Calculated properties

Task: estimate the hybrid DFT (HSE06) result for the (110) surface of HfCoNiGa (F-43m) (4.2 Å film).
Answer: calculated band gap 0.00 eV

Task: estimate the HSE12s result for LaFeSi₂ (Cmcm).
Answer: calculated band gap 0.00 eV

As measured, SnS2 (P-3m1) has a band gap of 2.28 eV (single crystal, XPS and inverse photoemission).
Q: What does DFT (PBEsol) give for tin disulfide (SnS₂) (Pa3̄)?
A: The calculated band gap is 0.00 eV.

Task: estimate the hybrid DFT (HSE06) result for the (101) surface plane of Ca₅Zn₄Ga (P4/mmm) (7.1 Å film).
Answer: calculated band gap 0.00 eV

As measured, UCu2Ge2 (I4/mmm) has a band gap of 0 eV (ThCr2Si2 type, a metal, no gap).
Q: What does BEEF-vdW give for UCu₂Ge₂ (I4/mmm)?
A: The calculated band gap is 0.00 eV.

Q: What does hybrid DFT (HSE06) give for the (100) surface plane of ThCr2Si2-type SrCo₂Si₂ (I4/mmm) (5.8 Å film)?
A: The calculated band gap is 0.00 eV.

Q: What does DFT (r2SCAN) give for the (010) surface plane of InGa₂Sb₃ (C222₁) (9.4 Å film)?
A: The calculated band gap is 0.00 eV.

Q: What does HISS give for the (010) surface of CdSiPAs (Cc) (8.1 Å film)?
A: The calculated band gap is 1.68 eV.

Q: What does DFT (r2SCAN) give for the (001) surface plane of Hf₅C₄N (I4/m) (6.9 Å film)?
A: The calculated band gap is 0.00 eV.

Q: What does hybrid DFT (HSE06) give for Sr₂TiPtO₆ (I4/m)?
A: The calculated band gap is 2.64 eV.

Task: estimate the HSE06+D3(BJ) result for an ultrathin sheet of Zr₃S₂Se₄ (C2/m) (3 layers).
Answer: calculated band gap 1.20 eV

Q: What does hybrid DFT (HSE06) give for the (110) surface of V3Mo2Rh (P4/mmm) (4.3 Å film)?
A: The calculated band gap is 0.00 eV.